Compound & Space group & Case & Theory & Remark & Result & lab value \\
\hline
Ca$_7$ZnTa$_{32}$O$_{88}$ & C2 & - & DFT (r2SCAN) & - & volume 13 Å3/atom & - \\
Cu$_2$PdTe$_6$(0001) & P$\bar{3}$1m & - & r2SCAN+rVV10 & - & γ$_{surf}$ 0.4 J m⁻² & - \\
Y2Mo3Si4 & P21/c & - & DFT-LDA & - & net spin moment 0.0 μB per atom & - \\
Lu2Mo3O12 & Pbcn & V on Lu's site & the study of a defect (r2SCAN, against HSE06's band edges) & - & defect formation energy (DFE) with E$_F$ at the center of the band gap, under defect-favoring growth conditions 0.62 eV & - \\
NaGaTe2 & I4/mcm & - & the study of doping limits (r2SCAN+rVV10, against HSE06's band edges) & - & E$_{CBM}$ − E$_{pin}$ for n-type doping -0.175 eV; p-type Fermi-level pinning energy above the valence-band maximum -0.24 eV & - \\
BeGeN$_2$ & Pna2$_1$ & start: r²SCAN & G₀W₀@r2SCAN & - & smallest vertical quasi-particle gap at the G₀W₀ level with an r²SCAN reference 5.60 eV; ΔE$_g$ (direct minus fundamental, G0W0 from r²SCAN) 0.00 eV & BeGeN2 (Pmc21): band gap 4.9 eV (powder, diffuse reflectance) \\
Ru$_2$Ir$_2$PtB$_5$(101) & Imm2 & - & RPBE & on the Pt side of (101), next to B and Ru & activation barrier E$_a$ for dissociating gaseous N$_2$ on the surface, calculated with the RPBE functional 2.43 eV & - \\
claudetite II (arsenious oxide) & - & - & r2SCAN+U & - & shear modulus μ 11 GPa; E-modulus 27 GPa & As2O3 (amorphous): shear modulus 4.5 GPa, Young's modulus 11.9 GPa \\
RbAg$_3$Te$_2$ & P$\bar{1}$ & spin-unpolarized & r2SCAN+rVV10 & - & volume 28 Å3/atom & RbAg3Te2 (C2/m): volume 28.47 Å³/atom (diffraction) \\
NaSbSe$_2$ & R$\bar{3}$m & - & r2SCAN+rVV10 & - & E$_{form}$ -0.7 eV/atom & - \\
SnSb$_2$Te$_3$ & P$\bar{3}$m1 & - & r2SCAN+rVV10 & - & elongation of the equilibrium crystal shape 1; flatness of the equilibrium crystal shape 1.85; Wulff area fraction of the main facet family 45 %; weighted surface energy γ̄ (Wulff shape) 0.29 J m⁻²; energy of formation of a 5 nm nanocrystal -0.064 eV/atom; sphericity (Wulff construction) 0.858 & - \\
Rb2HgCl2F2 & I4/mmm & - & optB86b-vdW & - & E$_{form}$ -2.0 eV/atom & - \\
Nb14S5 & Pnma & (001) surface & DFT (PBEsol) & - & γ$_{surf}$ 2.0 J m⁻² & - \\
Sc2TiO5 & Cmc21 & V on Sc's site & the study of a defect (r2SCAN, against HSE06's band edges) & - & defect formation energy (DFE) with E$_F$ at the center of the band gap, under defect-favoring growth conditions -0.70 eV & - \\
TaMnB$_3$ & Cmcm & - & DFT (r2SCAN) & - & elongation of the equilibrium crystal shape 1.02; flatness of the equilibrium crystal shape 1.04; weighted surface energy γ̄ (Wulff shape) 2.204 J m⁻²; energy of formation of a 5 nm nanocrystal -0.464 eV/atom; sphericity (Wulff construction) 0.90 & - \\
MnCo$_2$ & P$\bar{3}$m1 & interstitial carbon & DFT (r2SCAN) & - & C binding energy (one added atom) -1.21 eV; lattice volume expansion due to a single carbon interstitial 6.6 Å3; change in the cell's net magnetic moment due to a single carbon interstitial -1.06 Bohr magnetons & - \\
CdAlSbS & Pca2$_1$ & - & G₀W₀@r2SCAN & - & calculated E$_g$^QP (G₀W₀) 2.15 eV & - \\
copper(I) gallium oxide (CuGaO$_2$) & Pna2$_1$ & - & DFT (r2SCAN) & - & volume 12 Å3/atom & volume 11.90 Å³/atom (293 K, diffraction) \\
Mg$_2$InSbO$_6$ & R3 & - & hybrid DFT (HSE06) & - & volume 11 Å3/atom & - \\
K$_4$SrU$_3$O$_{12}$ & Im$\bar{3}$m & - & hybrid DFT (HSE06) & - & calculated energy gap including spin-orbit interaction 3.23 eV & - \\
rock-salt aluminium nitride(100) & - & - & DFT (r2SCAN) & - & γ$_{surf}$ 1.5 J m⁻² & - \\
AlTi$_3$N$_4$ & Pm$\bar{3}$m & - & DFT (r2SCAN) & - & E$_{form}$ -1.7 eV/atom & - \\
aluminium arsenide (AlAs) & - & - & r2SCANh & - & net spin moment 0.0 μB per atom & - \\
Ca$_2$HfO$_4$ & Pbam & antimony-for-hafnium substitution & the study of a defect (r2SCAN, against HSE06's band edges) & - & defect formation energy (DFE) with E$_F$ at the center of the band gap, under defect-favoring growth conditions -0.07 eV & - \\
Hf2ZrC2 & R-3m & - & DFT (r2SCAN) & - & E$_{form}$ -0.9 eV/atom & - \\
Nd$_2$HgO$_4$ & C2/m & - & hybrid DFT (HSE06) & 4f levels left out & calculated minimum direct energy gap 3.85 eV & - \\
La11InGa20O48 & F222 & - & hybrid DFT (HSE06) & - & calculated bandgap 4.6 eV & - \\
NiCu2 & P-3m1 & - & DFT (PBEsol) & - & E$_{form}$ 0.0 eV/atom & - \\
Sc$_8$As$_4$Se$_3$ & C2/m & - & r2SCAN+rVV10 & - & volume 21 Å3/atom & - \\
Lu$_7$Y$_8$InO$_{16}$(O$_2$)$_8$ & Cm & - & DFT (r2SCAN) & - & mass density 7.11 g/cm³; ΔE vs. competing phases 28 meV per atom; crystal binding energy relative to isolated atoms 6.36 eV/atom & - \\
K$_4$ThO$_4$(001) & C2/m & - & band alignment in G0W0 (on r2SCAN's bands) & - & IP (G0W0) 2.98 eV; electron affinity χ at the G_0W_0 level -0.33 eV & - \\
Ba$_3$Sn$_2$P$_4$ & P2$_1$/c & - & DFT (r2SCAN) & - & shear modulus μ 25 GPa; E-modulus 62 GPa & - \\